Calculated properties

intermetallic PdIn2 (space group I4/mcm) (+0.8% (100) biaxial strain) was studied in HSE06 hybrid DFT, where its volume equals 20.7 A^3/atom.

In experiments on unstrained SiP (Cmc21), the volume is 20.64 Å³/atom (293 K, diffraction). SiP (space group P-3m1) (-0.5% biaxial strain in the (0001) plane) was studied in PET-OMat-S+D3(BJ) (machine-learned potential), where its volume equals 19.2 A^3/atom.